DFT results

Sc2AsTe [P63/mmc], neutral Sc vacancy (V_Sc), 32 atoms/cell
functional: BEEF-vdW
remark: doubtful: the average over energy may be far from the value at the Fermi level itself, and can even change the other way
mean density of states in a window of roughly ±0.4 eV centred on E_F: 0.428 states/eV per atom

ScTaFe4 [F-43m], neutral N interstitial (N_i), 24 atoms per supercell, pure elements as reference
functional: r2SCAN+rVV10
remark: doubtful: it includes the strain energy of another functional's geometry
formation energy E_f: -0.35 eV

MgGaAs [C2], (100) facet, thickness t = 14.8 Å
functional: LDA
E_vac − E_CBM: 4.47 eV

Cs2TeCl4I2 [I4/mmm]
functional: PBEsol
volume: 35.9 Å³/atom

Co3PtNi3 [P63/m], (0001) facet, thickness t = 10.2 Å
functional: r2SCAN+rVV10
remark: doubtful: it includes the strain energy of another functional's geometry
surface energy σ: 2.40 J m⁻²

Zn3STeSe [Cc]
functional: Stillinger-Weber (force field)
Hill-averaged shear modulus G_H: 34.16 GPa
modulus of elasticity (Hill average): 89.79 GPa
maximum zone-centre vibrational frequency of the computational cell: 428.4 1/cm
mixing energy relative to Zn3SSe2 and Zn3STe2 in the Cc structure: 11.33 meV atom⁻¹
Poisson's ratio from the Hill-averaged bulk and shear moduli: 0.314
longitudinal sound velocity v_l (polycrystalline): 4.987 km/s

ZrNb2MoN4 [P3m1], neutral interstitial N (N_i), 32 atoms/cell
functional: AM05
mean density of states in a window of roughly ±0.4 eV centred on E_F: 0.330 states/eV per atom

orthorhombic indium monosulfide [Pnnm]
functional: PET-MAD-S 1.6 (machine-learned potential)
volume: 24.7 Å³/atom
experimental value: volume 23.29 Å³/atom (diffraction)